First-principles data

| Compound | Space group | Case | Theory | Remark | Result | measured |
|---|---|---|---|---|---|---|
| MoS2Se2Ti | P3m1 | - | rev-vdW-DF2 | - | density ρ 5.188 g/cc; mean NN distance 2.461 Å; a-axis lattice constant 3.341 Å; c-axis length 12.12 Å; average of the 6 shortest interatomic distances from the Mo site 2.504 Å | - |
| CrMoS6 | Pm | - | PBE+D3(BJ) | - | d_avg (S site to first-shell neighbours) 2.145 Å | - |
| Mg2ZnO3 | C2/m | -2% biaxial strain in the (001) plane | PBEsol | doubtful | largest Zn–ligand distance in the first coordination shell 2.171 Å | - |
| MnP-type NiSi | Pnma | - | SevenNet-l3i5 (machine-learned potential) | - | total energy with respect to the P213 structure -80.31 meV/atom | - |
| CHf3N2 | C2/m | - | LDA | - | mean atomic volume 11.5 Å³ per atom | - |
| CdPd | P-6m2 | lattice fixed to that of AgCd | PBEsol | - | D(E) averaged from about 0.2 eV below to about 0.2 eV above EF 0.463 states/eV per atom; average band velocity magnitude at EF 7.204 10⁵ m/s | - |
| NiAs-type CrTe | - | - | LDA | - | mean atomic volume 20.9 Å³ per atom | volume 21.31 Å³/atom (diffraction) |
| Pb2SSe | R-3m | - | r2SCAN | - | G_VRH 31.74 GPa; Young's modulus (Voigt–Reuss–Hill average) 80.24 GPa; single-crystal elastic constant C11 96.86 GPa; single-crystal elastic constant C12 29.94 GPa; single-crystal elastic constant C13 43.50 GPa | - |